DFT results

According to r2SCAN+D3(BJ), a nanosheet of diindium monoxide (bilayer, 180° twist, In above subsurface In) (remark: doubtful) has an interlayer binding energy Eb of the two sheets of 0.368 J/m^2.

At the vdW-DF level, eta carbide (Fe2C) shows an electronic density of states near the Fermi level (within about 0.4 eV) of 0.817 states/eV per atom, a spin polarization near the Fermi level of -52.99 % and a largest local magnetic moment (spin contribution) of 1.591 μB.

According to DFT (r2SCAN), K2InCuCl6 [Fm-3m] has a volume per atom of 25.2 Å³ per atom.

According to DFT (r2SCAN), delta′-dititanium nitride has a volume per atom of 12.6 Å³ per atom. As measured, Ti2N (I41/amd) has a volume of 12.58 Å³/atom (diffraction).

According to PET-OMat-S (machine-learned potential), Ir2Si [Pnma] has a formation energy of -0.47 eV atom⁻¹.

At the mBEEF level, YSiGe [P6/mmm, No. 191] (periodic 1/1 multilayer) shows a calculated energy band gap of 0.00 eV.

At the BEEF-vdW level, CoTeS [Pmn21] shows a formation energy of -0.20 eV atom⁻¹.

At the AM05 level, SrNiPtGe [P2/m, No. 10] (periodic 1/1 multilayer) (remark: doubtful: it includes the strain energy of another functional's geometry) shows a formation energy of -0.51 eV atom⁻¹.

According to hybrid DFT (HSE06), BaSrLa2N2O2 [R3m] (2 + 2 superlattice) has a volume per atom of 18.9 Å³ per atom.

According to rVV10, 3R-niobium(IV) sulfide [R3m, No. 160] has a volume per atom of 20.0 Å³ per atom.

At the DFT (r2SCAN) level, CoAlSi [P4/nmm, No. 129] shows an electronic density of states near the Fermi level (within about 0.4 eV) of 0.478 states/eV per atom.

At the PET-OMat-S (machine-learned potential) level, LiYbAg2Sb2 [P-3m1, No. 164] shows a volume per atom of 22.0 Å³ per atom.